Computed values

Li₃NiCoMnO₆ (space group C2, no. 5) | revPBE | local spin moment on Ni 1.50 μ_B | local spin moment on Mn 2.48 μ_B
rutile osmium dioxide | DFT-HSE06 | local spin moment on Os 0.88 μ_B
lead hexaferrite (PbFe₁₂O₁₉) | B3LYP | calculated smallest direct gap 3.15 eV
seligmannite (PbCuAsS₃) | DFT-PBEsol | cell volume per atom 22 Å3/atom [experiment: volume 22.44 Å³/atom (diffraction)]
molybdenum tribromide (MoBr₃) (space group Pmmn, no. 59) | HSEsol | unit-cell edge length a 6.133 angstrom | b 11.857 angstrom | lattice parameter c 6.844 angstrom [experiment: a = 6.077, b = 11.442, c = 6.605 Å (X-ray diffraction, on the paper's own axes)]
RbAuI₃ (space group C2/m, no. 12), on the r2SCAN+rVV10 structure | DD-r2SCANH | calculated smallest direct gap 1.03 eV
1T-vanadium(II) chloride | rVV10 (remark: in its own antiferromagnetic order) | net magnetization 0.0 Bohr magnetons per atom
Sr2(VO)3(SeO3)5 (space group Pnma) | HSEsol | calculated band-gap energy 3.9 eV
bismuthinite (bismuth sulfide) | vdW-DF3-opt2, under hydrostatic pressure | B0 37 GPa [experiment: bulk modulus 36.6 GPa (pressure-volume equation of state)]
LiV3O8 (space group P21/m) | BEEF-vdW | unit-cell edge length a 6.871 angstrom | b 3.576 angstrom | lattice parameter c 11.997 angstrom | ∠(a, c) 104.86 °
tungsten tetrachloride (WCl₄) (space group C2/m, no. 12) | r2SCANh | net magnetization 0.0 Bohr magnetons per atom
PtTe (space group R3̄m, no. 166) | DFT-PBE | formation energy per atom -0.3 eV/atom
CsSmCdSe₃ (space group Cmcm, no. 63), on the r2SCAN+rVV10 structure | B3LYP (remark: 4f levels left out) | calculated smallest direct gap 3.37 eV [experiment: band gap 2.47 eV (single crystal, (010) face)]
marcasite-type ruthenium diantimonide | SCAN | P-wave velocity 5.22 km/s | transverse speed of sound 3.10 km/s | ΘD 364 K [experiment: Debye temperature 359 K (single crystal, calorimetric, specific heat)]
L12 ScPt₃ | BLYP | formation energy per atom -1.1 eV/atom [experiment: formation enthalpy -0.98 eV/atom]
marcasite-type osmium diantimonide | r2SCAN+D3 | unit-cell edge length a 5.946 angstrom | b 6.695 angstrom | lattice parameter c 3.220 angstrom [experiment: a = 5.912, b = 6.653, c = 3.196 Å (diffraction, on the paper's own axes)]
C (space group Fd-3m), on the r2SCAN structure | r2SCAN with independent particles and HSE06's gap, at long wavelengths | refractive index 2.30 | birefringence δ 0.000 [experiment: refractive index 2.42 (diamond, at 514.5 nm); C (graphite, P63/mmc): size of the birefringence 0.5 (single crystal)]
cesium thiocyanate (CsSCN) (space group Pnma, no. 62) | r2SCAN+D3 | effective isotropic shear modulus μ 5.53 GPa | E_iso 14.8 GPa | polycrystalline Poisson's ratio ν 0.337 | C11 20.2 GPa | C12 7.8 GPa | C13 16.2 GPa
rock-salt zirconium carbide | optB86b-vdW | P-wave velocity 8.27 km/s | transverse speed of sound 5.02 km/s | ΘD 703 K [experiment: longitudinal speed of sound 8.24 km/s (298 K), Debye temperature 649 K (NaCl type, calorimetric)]
sursassite Mn₂Al₃Si₃O₁₁(OH)₃ | optB86b-vdW | B0 139 GPa
TiB (space group Pnma) | vdW-DF2 | cell volume per atom 11 Å3/atom [experiment: volume 10.67 Å³/atom (diffraction)]
Th2Se5 (space group Pbcn), on the r2SCAN structure | PBEsol-1/2 | calculated band-gap energy 1.1 eV
tetragonal thallium indium diselenide (space group I4/mcm, no. 140) | r2SCAN0 | formation energy per atom -0.7 eV/atom
pyrochlore neodymium zirconate | r2SCANh (remark: 4f levels left out) | calculated band-gap energy 5.0 eV